Computed values

Q: What does r²SCANh give for chalcopyrite CdSnAs2 (I-42d)?
A: The formation energy is -0.21 eV per atom.
In the lab, it shows a formation enthalpy of -60.7 kJ/mol, or -0.157 eV/atom.

Task: estimate the DFT (r2SCAN) result for the delta-HfN(100) surface (remark: on (100), O next to Hf, H to N).
Answer: r2SCAN dissociative adsorption energy of H2O (adjacent fragments) -0.80 eV

Task: estimate the DFT (r2SCAN) result for the (201) surface of Th2HgPb5 (Pbam).
Answer: workfunction 3.73 eV

Task: estimate the DFT (PBEsol) result for tetragonal PtO.
Answer: volume per atom 12.7 Å³ per atom
Measurements on it find a volume of 12.34 Å³/atom (diffraction).

Q: What does r²SCAN+rVV10 give for triclinic TiGa31Sb24As8 (P1)?
A: The shear modulus μ is 34 GPa and the elastic modulus (E) is 86 GPa.

Q: What does HSE06+D3 give for cubic La3In5O12 (Ia-3d)?
A: The calculated Eg (direct) is 3.81 eV, the calculated Eg^SOC is 3.80 eV, the ρ is 6.78 g/cm^3 and the decomposition energy ΔEd (compound minus competing phases) is 52 meV atom⁻¹.

Q: What does DFT (r2SCAN) give for the orthorhombic Cu3Pb(001) surface (Pmmn)?
A: The DFT-r2SCAN adsorption energy of atomic fluorine is 0.008 eV.

Q: What does DFT (r2SCAN) give for cubic ErPd3S4 (Pm-3n) (remark: 4f moments left out)?
A: The net magnetic moment μ is 0.00 μB per atom.

Task: estimate the DFT (r2SCAN) result for monoclinic ordered CsSe0.5S0.5 (P2_1/c).
Answer: volume per atom 43.7 Å³ per atom

Task: estimate the r²SCAN+rVV10 result for rhombohedral BiSc3Te2 (R-3m).
Answer: shear modulus μ 39 GPa and elastic modulus (E) 99 GPa

Q: What does DFT (r2SCAN) give for a dilute As solute in tetragonal Hf3Si2 (P4/mbm)?
A: The solution energy of As on the Si site is -1.74 eV, the solution energy of As on the Si site at saturation is 0.06 eV, the misfit volume of substitutional arsenic on the silicon sublattice is 1.3 Å³ and the As–vacancy binding energy for As on the Si site is 0.62 eV.

Q: What does RPBE give for the (001) surface of Ti4NbN4 (I4/m)?
A: The RPBE molecular adsorption energy of H2O is -0.30 eV.

Task: estimate the DFT (r2SCAN) result for Li6TeO6 (R-3).
Answer: stabilization energy due to electron self-trapping 0.79 eV, energy of the self-trapped electron level below the conduction band edge 2.37 eV and self-trapping energy of a metal- or metalloid-centered electron polaron 0.79 eV

Task: estimate the DFT (r2SCAN) result for the orthorhombic ErCoC2(100) surface (Amm2) (spin-paired calculation).
Answer: workfunction 2.25 eV

Task: estimate the DFT (r2SCAN) result for RbScSnO4 (Pm).
Answer: ρ 4.46 g/cm^3, decomposition energy ΔEd (compound minus competing phases) 39 meV atom⁻¹ and cohesive energy (E_coh) 5.28 eV per atom

Task: estimate the hybrid DFT (HSE06) result for orthorhombic AgMg2F5 (Cmcm).
Answer: calculated Eg (direct) 4.28 eV

Q: What does r²SCAN+U, at the ground state's structure give for monoclinic TlLaP2S6 (P2_1/c)?
A: The estimated EC − E_5d(Ce³⁺) is 0.33 eV.

Q: What does r²SCAN+rVV10 give for the hexagonal Co2SbSe(11-22) surface (P-6m2)?
A: The workfunction is 4.70 eV.

Task: estimate the DFT (r2SCAN) result for monoclinic KAgZrS3 (P2_1/m).
Answer: electronic part of the relative permittivity at the r²SCAN level 5.91

Q: What does r²SCAN+rVV10 give for a neutral O-site vacancy (V_O) in monoclinic Sr4Cu2O7 (P2_1/c) (O-rich conditions)?
A: The ΔEf is 1.45 eV.

Task: estimate the the study of a defect (r²SCAN, against HSE06's band edges) result for Ag in an interstitial position (Ag_i) in tetragonal Cd2OSe (I-42d).
Answer: ΔHf of the defect at EF = E_VBM + Eg/2 in its most favorable growth limit 0.62 eV and midgap interstitial formation energy E_form relative to the elemental phase 0.62 eV

Q: What does DFT (r2SCAN) give for monoclinic InZr2Te4 (P2/m)?
A: The volume per atom is 34.1 Å³ per atom.

Task: estimate the DFT (r2SCAN) result for orthorhombic HfZr2N4 (Cmcm).
Answer: ρ 8.14 g/cm^3, decomposition energy ΔEd (compound minus competing phases) 59 meV atom⁻¹ and cohesive energy (E_coh) 7.04 eV per atom

Q: What does hybrid DFT (HSE06) give for Mg3MoN4 (Pmn21)?
A: The calculated energy band gap is 4.34 eV.

Q: What does DFT (r2SCAN) give for tetragonal UPt8 (I4/mmm)?
A: The ρ is 20.41 g/cm^3, the decomposition energy ΔEd (compound minus competing phases) is -21 meV atom⁻¹, the cohesive energy (E_coh) is 6.09 eV per atom and the DOS(EF) is 0.73 per eV per atom.

Q: What does DFT (r2SCAN) give for monoclinic CaZr4O9 (C2/m)?
A: The volume per atom is 12.4 Å³ per atom.

Q: What does DFT (r2SCAN) give for hexagonal Pd2Al5 (P6_3/mmc)?
A: The shear modulus μ is 48 GPa and the elastic modulus (E) is 126 GPa.

Q: What does DFT (r2SCAN) give for a neutral Cu-site vacancy (V_Cu) in stannite Cu2CdGeSe4?
A: The net magnetic moment of the vacancy supercell relative to the pristine supercell is 0.00 μ_B.

Task: estimate the DFT (r2SCAN) result for LaFeNi8Ge4 (I4/mcm).
Answer: bulk modulus 163 GPa

Q: What does hybrid DFT (HSE06) give for 3R-LaCuO2?
A: The calculated Eg (direct) is 3.97 eV, the calculated Eg^SOC is 3.89 eV, the ρ is 5.39 g/cm^3 and the decomposition energy ΔEd (compound minus competing phases) is -38 meV atom⁻¹.

Task: estimate the DFT (r2SCAN) result for the tetragonal LaIrSi3(101) surface (I4mm).
Answer: surface energy γ 1.44 J m⁻²

Task: estimate the a search for surface states (r²SCAN+rVV10) result for Cu2MgSnTe4 (I-42m) (remark: a narrow gap among heavy atoms, without spin-orbit coupling).
Answer: calculated in-gap extent of unoccupied surface states below the bulk CBM 0.00 eV, calculated extension of filled surface states into the gap from the valence band edge 0.00 eV and calculated part of the energy gap Eg taken up by surface states 0.00 eV